Simulation summary

SevenNet-l3i5 (machine-learned potential) predicts that AlCu2Ni2 (I4/mmm) (remark: doubtful: it relaxed to a cell whose proportions differ from the given one's by over 8%; without LO-TO splitting) has a highest zone-center phonon of 318 cm-1.

PBEsol predicts that an isolated sheet of Se4VW (+1% biaxial strain in its plane) has a density of states within about 0.2 eV of the Fermi level of 0.600 states/eV per atom, an energy relative to the unstrained cell of 2.522 meV/atom and a mean in-plane stress, positive in tension of 1.159 N/m.

SevenNet-0 (machine-learned potential) gives Ga2AlNP2 (Imm2) (at 10 GPa) a volume of 15.7 Å³/atom.

PBEsol gives ordered In0.25Ga0.75Sb (P3m1) (+3% biaxial strain in the (0001) plane) an energy relative to the unstrained cell of 16.70 meV/atom and a mean in-plane stress, positive in tension of 2.852 GPa.

HSE06@PBE gives GeN4Sn2 (P21/m) (at 5 GPa) a calculated band gap of 2.07 eV.

PBEsol predicts that elemental selenium (Pmma) (-0.75% biaxial strain in the (010) plane) has a volume of 21.8 Å³/atom. In experiments on unstrained Se (P21/c), the volume is 30.13 Å³/atom (diffraction).

PBE predicts that Ruddlesden-Popper Ba2ZrO4 (I4/mmm) has a lowest optical phonon at the zone centre (negative if imaginary) of 78.37 cm⁻¹, a mean electronic relative permittivity of 4.486, a long-wavelength refractive index (mean over directions) of 2.118 and a birefringence (extraordinary less ordinary index) of 0.028.

MACE-MPA-0+D3(BJ) (machine-learned potential) predicts that ordered WS1.75Se0.25 (P3m1) (-3% uniaxial strain along [11-20]) has an energy relative to the unstrained cell of 13.14 meV/atom and a uniaxial stress, positive in tension of -7.893 GPa.

PBE gives diamond cubic elemental tin (remark: without LO-TO splitting) a highest zone-center phonon of 174 cm-1. Experimentally, Sn (alpha-Sn, diamond structure, Fd-3m) has a highest zone-centre phonon of 197 cm⁻¹ (film, Raman spectroscopy).

PET-OMat-S (machine-learned potential) predicts that Nb4P8Pd3 (P-4m2) has a formation energy of -0.52 eV/atom.

r2SCAN+rVV10 gives MoSe3TeZr (P3m1) (-1.6% biaxial strain in the (0001) plane) a lattice constant a of 3.466 Å, a lattice constant c of 13.59 Å, a density of 6.482 g/cm³, a mean distance to the nearest neighbour of 2.643 Å, a shortest distance from Te to its first shell of neighbours of 2.918 Å and a longest distance from Te to its first shell of neighbours of 2.918 Å.

GW (G0W0@PBE) gives potassium acid fluoride (I4/mcm) a calculated smallest direct gap of 11.59 eV.

Vashishta (force field) gives ideal beta-cristobalite silicon(IV) oxide (+2.4% uniaxial strain along [001]) an energy relative to the unstrained cell of 1.440 meV/atom and a uniaxial stress, positive in tension of 1.119 GPa.

PBEsol gives MnSiN2 (Cm) (-1.5% uniaxial strain along [001]) a largest spin moment on one atom of 1.872 μB, an energy relative to the unstrained cell of 3.288 meV/atom and a uniaxial stress, positive in tension of -7.335 GPa.

PBEsol gives Co3Ni3W2 (Amm2) a formation energy of -0.11 eV/atom.

rev-vdW-DF2 gives Pb2InVO6 (Pmm2) (+2% biaxial strain in the (001) plane) a volume of 14.8 Å³/atom.